{"compound": "tetragonal Tl₂CdGeTe₄", "space_group": "I4̄2m", "method": "r2SCAN+rVV10", "lowest optical vibration [cm⁻¹]": 27, "highest vibration at Γ, with the longitudinal shift [cm⁻¹]": 225, "frequency of Tl in step with its own copies [cm⁻¹]": 41}
{"compound": "tetragonal KMgAs", "space_group": "P4/nmm", "system": "temperature: 300", "method": "PBEsol", "lattice thermal conductivity along c at 300 K by the Boltzmann equation in PBEsol [W/(m K)]": 1.61}
{"compound": "rhombohedral KTlO₂", "space_group": "R3̄m", "method": "r2SCAN", "net moment [μB/atom]": 0.0}
{"compound": "rhombohedral KSbSe₂", "space_group": "R3̄m", "method": "HSE06", "computed band gap [eV]": 1.2}
{"compound": "tetragonal SmPt₂Si₂", "space_group": "P4/nmm", "method": "r2SCAN", "root-mean-square Fermi velocity [10⁵ m/s]": 5.80}
{"compound": "rhombohedral KSbS₂", "space_group": "R3̄m", "method": "r2SCAN+rVV10", "density-of-states mass of the electrons [mₑ]": 0.43, "electron mass in the lightest direction [mₑ]": 0.20, "electron mass in the heaviest direction [mₑ]": 2.69, "electrons' distance to the next band at their edge [eV]": 1.28, "density-of-states mass of the holes [mₑ]": 12.11, "hole mass in the lightest direction [mₑ]": 0.90}
{"compound": "PaAs", "space_group": "Fm-3m", "method": "r2SCAN+rVV10", "computed band gap [eV]": 0.0}
{"compound": "antifluorite dilithium telluride", "space_group": "Fm3̄m", "method": "r2SCAN", "volume [Å³/atom]": 23, "lab value": "volume = 22.93 Å³/atom (diffraction)"}